* Ba2CoAuN in P4/mmm, 3 GPa: SOGGA V/N 21.3 Å3/atom
* LiNbO3-type zinc tin trioxide, +0.75% uniaxial strain parallel to [0001]: r²SCAN V/N 11.3 Å3/atom
* V4WRu in Cmmm, biaxially strained by -2% in the (001) plane: r²SCAN V/N 13.3 Å3/atom
* PdCu4 in I4/m: MACE-MPA-0 (machine-learned potential) V/N 12.8 Å3/atom; vs observed: PdCu4 (P42/m): volume = 12.44 Å³/atom (diffraction)
* CdTi2O5 in Cmcm: PBEsol V/N 14.5 Å3/atom
* beta-gallium sesquioxide in C2/m, biaxially strained by +1.5% in the (010) plane: r²SCAN V/N 10.7 Å3/atom; vs observed: unstrained Ga2O3 (C2/m): volume = 10.44 Å³/atom (273 K, diffraction)
* InGaAl2P4 in I-4: PBEsol V/N 21.5 Å3/atom
* Ba2LaTaO6 in C2/m: vdW-DF2 V/N 17.4 Å3/atom